{"formula": "zinc-blende InP", "sg": "F-43m", "case": "(110) surface, 12.5 Å film", "xc": "HSEsol", "calculated smallest direct gap [eV]": 1.808, "measured": "bulk InP (cubic (-43m), F-43m): band gap 1.35 eV"}
{"formula": "Cd4ZnTe5", "sg": "Imm2", "case": "(100) face, 4.6 Å film", "xc": "GLLB-SC", "calculated smallest direct gap [eV]": 3.378, "measured": "Cd0.8Zn0.2Te (alloy, F-43m): optical gap 1.57 eV (300 K, transmission cut-on energy, optical transmission)"}
{"formula": "corundum (alumina)", "case": "(0001) face, 4.4 Å film", "xc": "HSE06@PBE", "calculated smallest direct gap [eV]": 5.037, "measured": "bulk Al2O3 (corundum, R-3c): band gap 9.1 eV (300 K, normal-incidence specular reflectance)"}
{"formula": "SnGe2Te3", "sg": "Cm", "xc": "HSE06@PBE", "calculated smallest direct gap [eV]": 0.472}
{"formula": "silica", "case": "(0001) film, about 7 Å thick, with Se for the outermost O", "xc": "HSE06@PBE", "calculated smallest direct gap [eV]": 3.482}
{"formula": "MgZnSe2", "sg": "P3m1", "xc": "HSE06@PBE", "calculated smallest direct gap [eV]": 2.475}
{"formula": "CaCd2C3N6", "sg": "C2/m", "case": "(010) face, 16.0 Å film", "xc": "PBE0@PBE", "calculated smallest direct gap [eV]": 4.482}
{"formula": "wurtzite AlN", "sg": "P63mc", "xc": "HSE06 hybrid DFT", "calculated smallest direct gap [eV]": 5.487, "measured": "band gap 6.2 eV (adamantine, 300 K)"}
{"formula": "InGaP2", "sg": "P3m1", "xc": "HSE06 hybrid DFT", "calculated smallest direct gap [eV]": 1.302, "measured": "Ga0.5In0.5P (alloy, F-43m): band gap 1.9 eV (298 K, direct, random alloy (disordered Ga/In))"}
{"formula": "Sb2SSeTe", "sg": "R3m", "case": "sheet, 1 layer", "xc": "DFT-LDA", "calculated smallest direct gap [eV]": 1.095}
{"formula": "In5GaSe6", "sg": "Cm", "case": "sheet, 2 layers", "xc": "HSE06@PBE", "calculated smallest direct gap [eV]": 1.707}
{"formula": "CsLiS", "sg": "P63/mmc", "case": "(11-20) surface, 6.4 Å film", "xc": "GGA-PBEsol", "calculated smallest direct gap [eV]": 1.886}
{"formula": "CdI2-type platinum dioxide", "xc": "HSE06@PBE", "calculated smallest direct gap [eV]": 3.438}
{"formula": "CaZn2P2", "sg": "P-3m1", "xc": "WC", "calculated smallest direct gap [eV]": 0.966}
{"formula": "Si3Ge2Sn", "sg": "Imm2", "xc": "GGA-PBE", "calculated smallest direct gap [eV]": 0.203}
{"formula": "alpha-bismuth selenide", "case": "sheet, 2 layers", "xc": "r2SCAN+D3(BJ)", "calculated smallest direct gap [eV]": 0.735, "measured": "Bi2Se3 (tetradymite-type layered, R-3m): optical gap 0.58 eV (few layers, film, 4 layers, optical absorption)"}